First-principles data

[PET-OMat-S (machine-learned potential)] MnCoAs (P4/nmm): volume = 13.3 Å³/atom
[PET-OMat-S (machine-learned potential)] In2GaAl2Sb5 (Imm2): volume = 32.6 Å³/atom
[vdW-DF-cx] Hf₂TiSi₃C₆ (P31m): volume = 12.7 Å³/atom
[DFT (r2SCAN)] Nb₆PbSi (Pm3̄): volume = 18.1 Å³/atom
[DFT-PBE] HgZnSe₂ (P3m1): volume = 27.3 Å³/atom
[DFT-PBE] rutile HfO2 (P42/mnm): volume = 12.5 Å³/atom; vs experiment: HfO2 (P21/c): volume = 11.53 Å³/atom (diffraction)
[PET-MAD-S 1.6+D3(BJ) (machine-learned potential)] Au2BrCl (I-4m2): volume = 26.0 Å³/atom
[PET-MAD-S 1.6 (machine-learned potential)] InAlPSb (R3m): volume = 27.5 Å³/atom
[PET-OMat-S (machine-learned potential)] δ′-Ti₂N: volume = 12.8 Å³/atom; vs experiment: volume = 12.58 Å³/atom (diffraction)
[MACE-MPA-0 (machine-learned potential)] MoFeAl (I4mm): volume = 13.2 Å³/atom
[DFT-PBEsol] BaMgSi (P4/nmm): volume = 27.2 Å³/atom; vs experiment: volume = 27.88 Å³/atom (diffraction)
[MACE-MPA-0 (machine-learned potential)] YPtZn (I4mm): volume = 19.8 Å³/atom